| formula | space group | system | theory | average volume per atom [Å3/atom] | experimental value |
|---|---|---|---|---|---|
| Sr2TiNbO6 | P4/mmm | (001) biaxial strain, ε = -2% | GGA-PBE | 12.5 | - |
| Rb2SnF6 | P-3m1 | - | GGA-PBE | 18.2 | - |
| Cs4MgNi3F12 | R-3m | - | PBE+U | 16.3 | - |
| TiOS | P3m1 | - | rev-vdW-DF2 | 15.2 | - |
| Ga2B2N3As | Pmm2 | at 4 GPa | DFT-LDA | 12.3 | - |
| Ga3O4 | Fd-3m | - | r2SCAN meta-GGA | 10.9 | - |
| zinc blende Si0.5Ge0.5 | - | (001) biaxial strain, ε = -0.75% | GGA-PBEsol | 21.3 | - |
| Ba6EuF12Cl2 | P-6 | - | PBE+U | 19.6 | - |
| ordered BaI0.25Cl1.75 | Pm | - | DFT-LDA | 28.2 | - |
| ordered TaW1.5Mo0.5N3 | Amm2 | - | PET-MAD-S 1.6 (machine-learned potential) | 10.3 | - |
| SiO2 | P6222 | (0001) biaxial strain, ε = -1% | GGA-PBE | 13.9 | unstrained SiO2 (P6222): volume 13.23 Å³/atom (diffraction) |
| CuAu-ordered GaAs0.5Sb0.5 | - | - | GGA-PBEsol | 25.6 | - |
| BaB2VO6 | R-3 | - | PBE+U | 12.3 | - |
| WSiC2 | P63mc | (0001) biaxial strain, ε = -2% | GGA-PBEsol | 11.2 | - |
| ordered SrHf0.5Zr0.5O3 | P4/mmm | - | GGA-PBE | 14.3 | - |
| InBr3 | R-3c | - | PET-OMat-S (machine-learned potential) | 31.4 | InBr3 (C2/m): volume 30.33 Å³/atom (diffraction) |